Simulation summary

We ran r2SCAN+D3(BJ) on β-V2O5 (P21/m) (+2.4% biaxial strain in the (001) plane, other dimensions held) (remark: without LO-TO splitting) and found that its highest zone-center phonon is 1096 cm⁻¹. Experimentally, unstrained V2O5 (P21/m) has a highest zone-centre phonon of 1017 cm⁻¹ (powder, Raman spectroscopy).
We ran r2SCAN on CsRbBi2S4 (C2) (remark: without LO-TO splitting) and found that its highest zone-center phonon is 305 cm⁻¹.
We ran r2SCAN on orthorhombic NiPd3Co4 (C222) (remark: without LO-TO splitting) and found that its highest zone-center phonon is 269 cm⁻¹.
When monoclinic ordered Cd0.25Hg0.25Zn0.5Se (Cm) (+2% uniaxial strain along [100]) is calculated with Stillinger-Weber (force field) (remark: without LO-TO splitting), the highest zone-center phonon is 312 cm⁻¹.
When monoclinic ordered K0.5Rb0.5AlTe2 (P2/m) is calculated with PET-OMAD-S (machine-learned potential) (remark: without LO-TO splitting), the highest zone-center phonon is 359 cm⁻¹.
When CuAlTe2 (I-42d) is calculated with PBEsol (remark: without LO-TO splitting), the highest zone-center phonon is 315 cm⁻¹.
When hexagonal MnCoGe (P63/mmc) (+1.6% biaxial strain in the (10-10) plane) is calculated with HSE06 (remark: without LO-TO splitting), the highest zone-center phonon is 253 cm⁻¹.
When monoclinic ordered W0.2Mo0.8 (C2/m) is calculated with r2SCAN (remark: without LO-TO splitting), the highest zone-center phonon is 251 cm⁻¹.
We ran HSE06 on half-Heusler NbCoSn (remark: without LO-TO splitting) and found that its highest zone-center phonon is 261 cm⁻¹.
When rhombohedral NiCu2In4 (R-3m) (+3% biaxial strain in the (0001) plane) is calculated with PBEsol (remark: without LO-TO splitting), the highest zone-center phonon is 255 cm⁻¹.
When monoclinic ordered Ta0.5Nb0.5W (C2/m) is calculated with PBEsol (remark: without LO-TO splitting), the highest zone-center phonon is 247 cm⁻¹.
When diamond (C) (+2.4% uniaxial strain along [111]) is calculated with r2SCAN (remark: without LO-TO splitting), the highest zone-center phonon is 1319 cm⁻¹. In the lab, unstrained C (diamond, Fd-3m) shows a highest zone-centre phonon of 1332 cm⁻¹ (single crystal, Raman).